Crystal  Symmetry  Case  Method  Remark  Calculated band gap Eg [eV]  lab value
CdPbHg6Se8  Pm, monoclinic  -  DFT-PBEsol  -  0.00  -
NbSn2S3Se3  R3, rhombohedral  at 4 GPa  hybrid DFT (HSE06)  -  0.00  -
n = 2 Ruddlesden–Popper Ba3Hf2S7  -  -  hybrid DFT (HSE06)  -  1.47  -
ordered Cd0.375Hg0.25Zn0.375S  P3m1, trigonal  -  hybrid DFT (HSE06)  -  1.61  -
CrAsSiO  Pmmn, orthorhombic  AFM ↑↓↑↓  hybrid DFT (HSE06)  -  0.00  -
BaPdZn3  Pm-3m, cubic  at 6 GPa  DFT (r2SCAN)  -  0.00  -
AgC4P3  Ima2, orthorhombic  -  HSE06+D3(BJ)  -  0.48  -
Sr2TiNbO6  C2/m, monoclinic  -  DFT (r2SCAN)  -  0.00  -
HfAu4Zn  F-43m, cubic  -  hybrid DFT (HSE06)  -  0.00  -
Zn2GaPN4  I-4, tetragonal  -  hybrid DFT (HSE06)  -  3.89  -
RbKC2  Pmm2  -  hybrid DFT (HSE06)  -  4.62  -
XeF4  I4/m  at 4 GPa  mTASK  -  4.72  -
CsSbCl6  R-3m  -  hybrid DFT (HSE06)  -  3.19  -
MgHg2Zn3Se6  Pmm2  at 2 GPa  optB88-vdW  -  0.41  -
ordered Si0.375Ge0.625O2  P1, triclinic  at 6 GPa  DFT-PBEsol  -  3.98  -
Ca2PbBiO6  R3, rhombohedral  -  DFT (LDA)  -  0.00  -
Mg4Zn3O7  R3m  -  BLYP  -  2.61  -
LiLa2TaO6  P21/c, monoclinic  -  revPBE0  doubtful: the step to a band edge, which was taken from another method's bands, may not hold here  6.50  -
TaO2  Fmm2, orthorhombic  -  DFT (LDA)  -  0.00  TaO2 (P42/mnm): band gap = 0.3 eV (film, spectroscopic ellipsometry)
Mg3SnSi2O8  C2/m  -  evGW0@PBEsol  -  3.97  -
C28H26N4S4  P-1, triclinic  -  rVV10  doubtful: the cell isn't fully relaxed  0.78  -
UO2Br  Cmcm, orthorhombic  under uniaxial strain of +2.4% in the [100] direction  B3PW91  doubtful  2.55  -
4H-GaSe  -  +3.6% [11-20]/[0001] shear strain  TASK  -  2.30  GaSe (P63mc): band gap = 2.3 eV (film, 3 layers, 77 K, scanning tunnelling spectroscopy)
SnPt3S4Se4  P3m1, trigonal  at 0.5 GPa  DFT-PBEsol  -  0.00  -